Q: What does DFT-HSE06 give for TaC (P-62m)?
A: The calculated electronic band gap is 0.00 eV.

Q: What does HISS give for Ba2RhNi (No. 160)?
A: The calculated electronic band gap is 0.00 eV.

Q: What does DFT-PBEsol give for cubic antiperovskite Ba3SnO?
A: The calculated electronic band gap is 0.00 eV.

Task: estimate the DFT-HSE06 result for a (100) slab of NbIr2Cu (~8 Å thick ({110} of the parent tetragonal lattice)).
Answer: calculated electronic band gap 0.00 eV

As measured, bulk Pb4SnSe4Te (alloy, Fm-3m) has a band gap of 0.14 eV (300 K, handbook value).
Task: estimate the HSE12s result for the (010) surface of Pb4SnSe4Te (No. 8) (4.3 Å slab).
Answer: calculated electronic band gap 1.77 eV

Task: estimate the HISS result for the (110) surface of RbKNaSb (F-43m) (11.5 Å film).
Answer: calculated electronic band gap 0.95 eV

Measurements on bulk Cu0.75Ni0.25 (alloy, Fm-3m) find a band gap of 0 eV (metallic, no gap).
Q: What does HISS give for the (110) surface of NiCu3 (P4/mmm) (5.3 Å film)?
A: The calculated electronic band gap is 0.00 eV.

Task: estimate the DFT-HSE06 result for AgGaClBr3 (No. 1).
Answer: calculated electronic band gap 4.31 eV

Q: What does HSEsol give for MoCrAs3P (No. 8)?
A: The calculated electronic band gap is 0.00 eV.

Task: estimate the DFT-HSE06 result for the (110) surface of Mg4ZnGa (No. 123) (6.9 Å slab).
Answer: calculated electronic band gap 0.00 eV

Task: estimate the DFT-HSE06 result for the (001) surface of Hf2NiC (No. 63) (6.7 Å slab).
Answer: calculated electronic band gap 0.00 eV

Q: What does rVV10 give for Hf2TiTe6 (No. 148)?
A: The calculated electronic band gap is 0.00 eV.

Task: estimate the HISS result for the (010) surface of Sn2GeSi (No. 40) (slab thickness 12.1 Å, H-passivated).
Answer: calculated electronic band gap 0.90 eV

Task: estimate the DFT-HSE06 result for the (110) surface of Ca2YAg (No. 99) (5.2 Å slab).
Answer: calculated electronic band gap 0.00 eV

Q: What does DFT-PBEsol give for the (10-10) surface of NbTi2C3 (No. 164) (5.3 Å slab)?
A: The calculated electronic band gap is 0.00 eV.

Task: estimate the DFT-PBEsol result for CaAu2AgZn2 (No. 164).
Answer: calculated electronic band gap 0.00 eV

Experiment gives In3Al2P5 (alloy, P63mc) a band gap of 2.23 eV (nanostructure, 300 K, photoluminescence).
Q: What does SOGGA give for In3Al2P5 (No. 8)?
A: The calculated electronic band gap is 1.22 eV.

Q: What does DFT-PBEsol give for the (100) surface of WRhPt (No. 44) (6.8 Å slab)?
A: The calculated electronic band gap is 0.00 eV.

Task: estimate the r²SCAN50 result for Rb2TiSb2 (No. 72).
Answer: calculated electronic band gap 2.68 eV

Q: What does r²SCAN+D3(BJ) give for a freestanding sheet of CuAs2Se (No. 156) (2-layer)?
A: The calculated electronic band gap is 0.00 eV.

Q: What does DFT-PBEsol give for a (010) slab of TaW3 (~9 Å thick ({110} of the parent cubic lattice), outermost Ta replaced by Ti)?
A: The calculated electronic band gap is 0.00 eV.

Task: estimate the HSE12s result for the (101) surface of Rh5Zn (No. 123) (7.8 Å slab).
Answer: calculated electronic band gap 0.00 eV

Task: estimate the DFT-HSE06 result for the (110) surface of HfZrAuAg (No. 99) (7.3 Å slab).
Answer: calculated electronic band gap 0.00 eV

Q: What does DFT-HSE06 give for Mg4HgSeTe4 (No. 44)?
A: The calculated electronic band gap is 2.18 eV.